Crystal & Space group & Case & Method & Remark & Result & experiment \\
\hline
ordered Sn0.5Ge0.5S0.25Se0.75 & - & two-dimensional crystal, in-plane strain: -0.5%, biaxial & HSEsol & - & calculated energy band gap 1.3 eV & - \\
KTiS2 & R-3m & - & MACE-MPA-0 (machine-learned potential) & - & cell volume per atom 21 Å3/atom & - \\
fcc elemental tin & - & - & GGA-PBEsol & - & unit-cell edge length a 4.739 Å; density 7.410 g/cm3; average nearest-neighbor distance 3.351 Å; minimum first-shell distance around Sn 3.351 Å; maximum distance from Sn to its first-shell neighbors 3.351 Å & Sn (body-centred tetragonal, I41/amd): density = 7.28 g/cm³ \\
ordered AlP0.5As0.5 & P3m1 & uniaxial [0001] strain of +3%, laterally clamped & GGA-PBE & - & hole conductivity effective mass (directional harmonic mean) 0.349 m0 & - \\
ordered Sn0.2Si0.3Ge0.5 & Cm & under biaxial strain of +1.2% in the (100) plane & GGA-PBEsol & - & energy difference ΔE with respect to the unstrained lattice 2.954 meV/atom; mean in-plane normal stress in the tension-positive convention 1.688 GPa & - \\
CaPbSn2O6 & P4mm & - & SevenNet-l3i5 (machine-learned potential) & - & cell volume per atom 14 Å3/atom & - \\
ZrSnSe4 & Cmmm & under an applied pressure of 3 GPa & GGA-PBEsol & - & density of states within about 0.2 eV of the Fermi energy 0.174 states/eV per atom & - \\
molybdenum (Mo) & - & - & GGA-PBEsol & - & cell volume per atom 15 Å3/atom & volume = 15.59 Å³/atom (diffraction) \\
CaCdCl4 & - & two-dimensional crystal & vdW-DF & - & conduction band minimum below the vacuum level 4.1 eV & - \\
ordered MgZr0.5Hf0.5S3 & R3 & - & PET-OMat-S (machine-learned potential) & - & bulk modulus B_0 72 GPa & - \\
ScAu2FeO4 & C2/m & under biaxial strain of -0.5% in the (001) plane & r²SCAN & - & unit-cell edge length a 5.455 Å; lattice constant b 3.127 Å; lattice constant c 12.25 Å; density 8.879 g/cm3; average nearest-neighbor distance 2.055 Å; minimum first-shell distance around Fe 2.055 Å & - \\
CoAuAs2S2 & P21 & - & optB88-vdW & - & density of states within about 0.4 eV of the Fermi energy 0.517 states/eV per atom & - \\
CoCu & Pm-3m & - & r²SCAN & doubtful: it includes the strain energy of another functional's geometry & relative energy vs. the P-6m2 polymorph 198.8 meV/atom & - \\
MnFeCo2Pt2Ni2 & P4/mmm & - & r²SCAN & - & calculated energy band gap 0.0 eV & - \\
ordered In0.5Ga0.5P0.5As0.5 & Pm & under biaxial strain of +3% in the (100) plane & PBEsol+D3 & doubtful: the gap is so narrow that the bands may be crossed or inverted & calculated energy band gap 0.1 eV & - \\
ordered HfSn0.5Ge0.5O4 & Immm & - & GGA-PBEsol & - & maximum distance from Hf to its first-shell neighbors 2.086 Å & - \\